Task: estimate the r2SCAN+SOC result for Sc2Te (I4/mmm) (+3% biaxial strain in the (001) plane, other dimensions held).
Answer: electronic DOS in a window of about ±0.2 eV centered on the Fermi energy 1.021 states/eV per atom, total energy per atom referenced to zero strain 19.88 meV atom⁻¹ and mean in-plane stress (negative in compression) 4.388 GPa

Task: estimate the DFT (PBEsol) result for Ag3Co3O4 (R-3m) (remark: not the ground state; doubtful).
Answer: elastic tensor component C11 44.85 GPa, elastic tensor component C12 44.80 GPa, elastic tensor component C13 20.05 GPa, elastic tensor component C33 58.46 GPa and elastic tensor component C44 5.08 GPa

Task: estimate the DFT (r2SCAN) result for Rb2PdAsP (P21/m) (-1.2% biaxial strain in the (001) plane) (remark: without LO-TO splitting).
Answer: highest Γ-point phonon frequency 406 cm⁻¹

Task: estimate the hybrid DFT (HSE06) result for NiIrMo2 (Pmm2).
Answer: electronic DOS in a window of about ±0.2 eV centered on the Fermi energy 0.552 states/eV per atom, average vF 5.146 10⁵ m/s, polycrystalline shear modulus in the Voigt-Reuss-Hill approximation 138.3 GPa, modulus of elasticity (Hill average) 360.9 GPa, Voigt-Reuss-Hill Poisson ratio ν_VRH 0.305 and vL (polycrystal) 6.065 km/s

Q: What does hybrid DFT (HSE06) give for AgZn3InS5 (P1) (at 2 GPa)?
A: The calculated band gap is 2.53 eV.

Task: estimate the hybrid DFT (HSE06) result for GeZr2O6 (Cm).
Answer: calculated band gap 4.30 eV

Task: estimate the DFT (r2SCAN) result for Ga2Fe4VTa (I4/mmm).
Answer: formation enthalpy -0.02 eV atom⁻¹

Task: estimate the SevenNet-0 (machine-learned potential) result for AlMo2TiC2 (P63/mmc).
Answer: average volume per atom 12.3 Å³/atom

Q: What does Stillinger-Weber (force field) give for beta-HgS (F-43m) (+2% biaxial strain in the (001) plane)?
A: The wavenumber of the lowest-lying optical phonon at the Brillouin zone centre (negative if imaginary) is 342.2 cm⁻¹.

Q: What does DFT (r2SCAN) give for IrMo (P-6m2)?
A: The intrinsic resistivity at 300 K is 10.7 uOhm cm.

Q: What does DFT (r2SCAN) give for MgCd2BeSSe3 (Pm)?
A: The CBM effective mass is 0.18 m₀.

Q: What does DFT (r2SCAN) give for Li2AcBSeS3 (Cm)?
A: The formation enthalpy is -1.50 eV atom⁻¹.

Q: What does DFT (LDA) give for Ni4RhTa (F-43m) (+1.5% biaxial strain in the (001) plane, other dimensions held)?
A: The electronic DOS in a window of about ±0.2 eV centered on the Fermi energy is 1.204 states/eV per atom.

Task: estimate the PET-MAD-S 1.6 (machine-learned potential) result for CdLi2SiSeS2Te (P1).
Answer: formation enthalpy -0.97 eV atom⁻¹

Q: What does DFT (PBEsol) give for Zn3MgCd2S2Se4 (P1)?
A: The CBM effective mass is 0.12 m₀.

Task: estimate the hybrid DFT (HSE06) result for AlOs3 (Fm-3m).
Answer: calculated band gap 0.00 eV

Task: estimate the r2SCAN+rVV10 result for In4Bi3SbS4 (P1).
Answer: calculated band gap 0.96 eV

Task: estimate the DFT (r2SCAN) result for InCd2AgS4 (I-42m) (remark: doubtful).
Answer: one-third of the trace of the high-frequency dielectric tensor 5.984 and orientationally averaged refractive index in the long-wavelength limit 2.446

Task: estimate the DFT (r2SCAN) result for ordered Sc0.25In0.25Al0.5N (P-4m2) (-1.2% biaxial strain in the (100) plane).
Answer: wavenumber of the lowest-lying optical phonon at the Brillouin zone centre (negative if imaginary) 118.5 cm⁻¹, lattice thermal conductivity (κxx + κyy + κzz)/3 at 300 K 67.45 W/m·K, lattice contribution to the thermal conductivity normal to the c axis at 300 K 87.95 W/m·K, lattice thermal conductivity parallel to c (300 K) 26.45 W/m·K and isotopically pure lattice thermal conductivity κ_pure at 300 K, averaged over x, y and z 67.71 W/m·K

Q: What does DFT (r2SCAN) give for SnPb3O (Pm-3m) (on the lattice of Ca3SnO)?
A: The wavenumber of the lowest-lying optical phonon at the Brillouin zone centre (negative if imaginary) is 37.57 cm⁻¹.

Task: estimate the DFT (LDA) result for Zr3Te5Se (R3) (on the lattice of Pt3Te5Se).
Answer: electronic DOS in a window of about ±0.2 eV centered on the Fermi energy 0.393 states/eV per atom

Task: estimate the DFT (r2SCAN) result for Ni3Pt3Ge2Si (P-62m).
Answer: average volume per atom 13.2 Å³/atom

Task: estimate the OFR2 result for Ta3HfC4 (Pm-3m).
Answer: electronic DOS in a window of about ±0.2 eV centered on the Fermi energy 0.283 states/eV per atom

Q: What does DFT (PBEsol) give for Ca2CoPtN (P4/mmm)?
A: The bulk elastic modulus is 98 GPa.

Q: What does AM05 give for Cs2SbO3F (I4mm)?
A: The average volume per atom is 19.3 Å³/atom.

Q: What does hybrid DFT (HSE06) give for TaMnPt2 (Fmmm)?
A: The average volume per atom is 15.5 Å³/atom.

Task: estimate the DFT (r2SCAN) result for NbNO (I41md).
Answer: average volume per atom 13.2 Å³/atom
When NbNO (P21/c) is measured, the volume is 10.65 Å³/atom (diffraction).

Q: What does MACE-MPA-0 (machine-learned potential) give for CdPd2Cu (Fm-3m)?
A: The average volume per atom is 15.7 Å³/atom.

Task: estimate the HISS result for MoVF6 (R-3) (+2.25% uniaxial strain along [11-20], other dimensions held).
Answer: largest single-site spin moment (m_max) 2.033 Bohr magnetons, total energy per atom referenced to zero strain 1.228 meV atom⁻¹ and tension-positive uniaxial stress 1.261 GPa

Task: estimate the rev-vdW-DF2 result for LiI (P-3m1).
Answer: average volume per atom 32.7 Å³/atom
As measured, LiI (Fm-3m) has a volume of 27.00 Å³/atom (diffraction).

Q: What does hybrid DFT (HSE06) give for Al4HfTiO10 (Amm2)?
A: The CBM effective mass is 3.58 m₀.

Q: What does TM give for TiSi2C3 (P3m1) (at 5 GPa)?
A: The average volume per atom is 10.9 Å³/atom.